Task: estimate the r2SCAN result for trigonal B1 K1 O4 Si1 (P321, no. 150).
Answer: net magnetization 0.00 Bohr magnetons per atom

Q: What does r2SCAN give for norsethite barium magnesium carbonate (R-3c, no. 167)?
A: The calculated electronic band gap is 4.97 eV.

Task: estimate the HSE06 result for tetragonal Cd1 Hg2 Po4 Zn1 (I-42m, no. 121).
Answer: calculated electronic band gap 0.00 eV

Task: estimate the HSE06 result for monoclinic Al1 B1 Be1 O4 (P2_1, no. 4).
Answer: net magnetization 0.00 Bohr magnetons per atom

Task: estimate the r2SCAN result for monoclinic Fe1 Mn2 N8 Sr8 (C2/m, no. 12) (remark: the magnetic order is undecided).
Answer: net magnetization 0.16 Bohr magnetons per atom

Q: What does HSE06 give for orthorhombic Br3 Cs1 Cu2 (Cmcm, no. 63)?
A: The calculated lowest direct bandgap is 3.09 eV.
Experiment gives it an optical gap of 3.89 eV (powder, photoluminescence excitation peak at room temperature).

Task: estimate the HSE06 result for monoclinic C3H3PN2 (Cm, no. 8).
Answer: calculated lowest direct bandgap 5.38 eV

Q: What does r²SCAN+D4 give for PO2Cl3 (Pc)?
A: The mass density is 1.95 g/cm³ and the decomposition energy ΔEd (compound minus competing phases) is 187 meV atom⁻¹.

Q: What does r²SCAN linear response, Monte Carlo give for monoclinic Co2 S1 Se3 Sn1 (Cm, no. 8) (transition: Néel)?
A: The AFM transition temperature T_N from linear-response Jij is 326 K.

Q: What does DD-r²SCANH give for monoclinic AlPO4 (aluminium phosphate) (Cc, no. 9)?
A: The calculated electronic band gap is 10.65 eV.
Experimentally, AlPO4 (phase not stated) has an optical gap of 8.1 eV.

Q: What does PBE give for rhombohedral Ni3 Zr1 (R-3m, no. 166)?
A: The mass density is 8.42 g/cm³, the decomposition energy ΔEd (compound minus competing phases) is -35 meV atom⁻¹, the cohesive energy is 5.60 eV/atom and the total density of states (TDOS) at EF is 0.33 per eV per atom.
In the lab, Ni3 Zr1 (P63/mmc) shows a density of 8.3 g/cm³.

Q: What does r²SCAN+U give for NiUO4 (Imma)?
A: The E_form is -2.66 eV/atom.

Task: estimate the r²SCAN+rVV10 result for orthorhombic Be1 Ca2 N2 (Ibam, no. 72).
Answer: volume 12.1 A^3/atom

Task: estimate the PBE result for cubic B3 C3 Sc1 (Pm-3n, no. 223).
Answer: volume 7.5 A^3/atom

Task: estimate the r2SCAN result for rhombohedral Li3PS4 (lithium orthothiophosphate) (R3c, no. 161).
Answer: net magnetization 0.00 Bohr magnetons per atom

Task: estimate the r2SCAN result for hexagonal Sc5 Sn3 (P6_3/mcm, no. 193).
Answer: net magnetization 0.00 Bohr magnetons per atom